Within SevenNet-l3i5 (machine-learned potential), a sheet of MoTe4Ti (+2% uniaxial strain along a shortest lattice vector) (remark: doubtful: it relaxed to a cell whose proportions differ from the given one's by over 8%) is found to have an energy relative to the unstrained cell of 0.950 meV/atom and a uniaxial stress, positive in tension of 0.392 N/m.
BaIrMgO4 [I4mm, no. 107] was studied in MACE-MPA-0 (machine-learned potential) (remark: without LO-TO splitting), where its highest zone-center phonon equals 644 cm⁻¹.
Within DFT (PBEsol), a sheet of HfNbMoS6 is found to have a mean distance to the nearest neighbour of 2.443 Å, a height between the outermost atoms of 3.056 Å, a lattice constant a of 5.804 Å and a mean distance from the Nb site to its 6 nearest neighbours of 2.462 Å.
A sheet of lead monoselenide (PbSe) was studied in rSCAN, where its lowest optical phonon at the zone centre (negative if imaginary) equals 141.7 cm⁻¹.
NiRu [P4/mmm, no. 123] (+3% uniaxial strain along [100], other dimensions held) was studied in BLYP, where its density of states within about 0.2 eV of the Fermi level equals 1.371 states/eV per atom and its mean Fermi velocity equals 3.776 10⁵ m/s.
Within r2SCAN meta-GGA, GdPd3 [Pm-3m, no. 221] is found to have a magnetic moment of 1.81 μB per atom. When GdPd3 (Pm-3m) is measured, the saturation moment per atom is 1.75 μB (cubic AuCu3 type, 1.8 K, isothermal magnetisation).
BaCrSTe [Pmm2, no. 25] was studied in DFT (PBE), where its density of states within about 0.2 eV of the Fermi level equals 0.294 states/eV per atom, its spin polarisation near the Fermi level equals 99.83 % and its largest spin moment on one atom equals 3.554 μB.
NbO8Ti2Zr [P-4m2, no. 115] was studied in DFT (PBEsol), where its volume equals 10.2 Å³ per atom.
A sheet of SeTeW (-1.2% biaxial strain in its plane) was studied in DFT (PBEsol), where its mean distance to the nearest neighbour equals 2.582 Å, its height between the outermost atoms equals 3.722 Å, its shortest distance from Se to its first shell of neighbours equals 2.516 Å and its longest distance from Se to its first shell of neighbours equals 2.531 Å.
2H-copper(I) gallium oxide [P63/mmc, no. 194] (+2% biaxial strain in the (0001) plane) was studied in PBEsol+D4 (remark: without LO-TO splitting), where its highest zone-center phonon equals 755 cm⁻¹. As measured, unstrained CuGaO2 (rhombohedral delafossite, R-3m) has a highest zone-centre phonon of 729 cm⁻¹ (Raman spectroscopy).
Within PW91, hafnium germanate (HfGeO4) [Cmmm, no. 65] is found to have an electron effective mass of 0.34 electron masses.
Within DFT (PBE), magnesium tin nitride (MgSnN2) [R3m, no. 160] (at 2.5 GPa) (remark: without LO-TO splitting) is found to have a highest zone-center phonon of 654 cm⁻¹.
Within PET-OMat-S (machine-learned potential), 4H-zinc monosulfide (-2.25% biaxial strain in the (0001) plane) (remark: without LO-TO splitting) is found to have a highest zone-center phonon of 337 cm⁻¹. In experiments on unstrained ZnS (F-43m), the highest zone-centre phonon is 277 cm⁻¹ (Raman scattering at room temperature).
Within HSE06@PBE, Cs2GeF6 [Fm-3m] is found to have a calculated band gap of 8.73 eV.
Within rev-vdW-DF2, AsO4P [Pnma, no. 62] (-1.6% biaxial strain in the (001) plane) is found to have a hole mass (harmonic mean over directions) of 2.513 m_e.
Within r2SCAN meta-GGA, a sheet of lanthanum tritelluride (LaTe3) (on the lattice of ThTe3) is found to have a density of states within about 0.2 eV of the Fermi level of 1.285 states/eV per atom.
Ta2O5 [Cmmm] (at 2.5 GPa) was studied in DFT (PBE), where its calculated band gap equals 2.19 eV. Experiment gives Ta2O5 (phase not stated) at ambient pressure a band gap of 3.85 eV (crystalline).
Mg2SSe [P-4m2, no. 115] (+0.8% uniaxial strain along [001]) was studied in DFT (PBEsol), where its static dielectric constant equals 7.0.
Within rev-vdW-DF2, Bi2Pb2Se5 [P-3m1, no. 164] is found to have a formation energy of -0.47 eV per atom.
Within PET-MAD-S 1.6+D3(BJ) (machine-learned potential), GaInSe2 [Pm, no. 6] is found to have a volume of 26.7 Å³ per atom.
B2BaCuO5 [C2, no. 5] (+1.5% biaxial strain in the (001) plane) was studied in DFT (PBE), where its longest distance from Cu to its first shell of neighbours equals 1.973 Å and its strain normal to the (001) plane equals -1.941 %.
Within PBE+U, Mn2O7Rb6 [P21/c, no. 14] is found to have a calculated gap between filled and empty bands at the mesh's k-points, which can be wider than the band gap (0 if under 0.1 eV) of 1.33 eV.
Within GFN1-xTB (tight binding), As2B3GaN2 [P3m1, no. 156] is found to have a volume of 12.8 Å³ per atom.
Within DFT (PBE), CrN3TiZr [P3m1, no. 156] is found to have a formation energy of -1.27 eV per atom.
Within HSE06@PBE, a sheet of stannic selenide (SnSe2) (+2.4% biaxial strain in its plane) is found to have an electron affinity of 5.23 eV.
Within CHGNet 0.3.0 (machine-learned potential), Hf2InN5Sc2 [R-3m, no. 166] (at 3 GPa) is found to have a volume of 12.9 Å³ per atom.
Within PBE+U, Gd10Os3Ru3Zn4 [R3, no. 146] is found to have a volume of 22.8 Å³ per atom.
CoNiRu2Si8 [P2/m, no. 10] (at 1.5 GPa) was studied in DFT (PBE), where its volume equals 14.0 Å³ per atom.
Bi2Sb2As3Br3 [Cm] (-1.2% uniaxial strain along [010]) was studied in PBE+D3(BJ), where its longest distance from Bi to its first shell of neighbours equals 2.982 Å and its mean transverse strain equals 0.487 %.
Within vdW-DF-C09, MoS8VW2 [Pmm2, no. 25] (remark: doubtful: it includes the strain energy of another functional's geometry) is found to have a formation energy of -1.23 eV per atom.
MgPb5Se3Te3 [P3m1, no. 156] was studied in optB86b-vdW, where its calculated band gap equals 0.68 eV.
Within SevenNet-0 (machine-learned potential), O6Sn2TiZr [Amm2, no. 38] (-1.5% biaxial strain in the (001) plane) is found to have an energy relative to the unstrained cell of 4.004 meV/atom and a mean in-plane stress, positive in tension of -2.990 GPa.